DFT results

Formula & Space group & Case & experiment & Theory & Remark & ω$_{max}$(Γ) [cm-1] \\
\hline
HgMg$_2$Se$_3$ (mercury magnesium selenide) & P-3m1 & at the lattice parameters of PbMg$_2$Se$_3$ & - & GGA-PBE & without LO-TO splitting & 267 \\
InBN$_2$ & P-6m2 & - & - & LDA & without LO-TO splitting & 935 \\
HfAgSn & P-62m & - & - & PET-OMAD-S (machine-learned potential) & without LO-TO splitting & 197 \\
CuAlTi$_2$O$_6$ (copper aluminum titanium oxide) & R3 & uniaxial strain ε = -2% along [1-100] & - & GGA-PBE & without LO-TO splitting & 700 \\
intermetallic GaAl$_2$ & I4/mmm & at p = 7.5 GPa & - & GGA-PBEsol & without LO-TO splitting & 325 \\
intermetallic LaYCo$_6$Sn$_4$ & P6/mmm & - & - & PET-OMat-S (machine-learned potential) & without LO-TO splitting & 281 \\
CuAu-type CuInSe$_2$ & - & - & CuInSe2 (I-42d): highest zone-centre phonon = 212 cm⁻¹ (unpolarised far-infrared reflectivity) & WC & without LO-TO splitting & 208 \\
intermetallic RuRhPtNi & Pmmm & - & - & SevenNet-0 (machine-learned potential) & without LO-TO splitting & 204 \\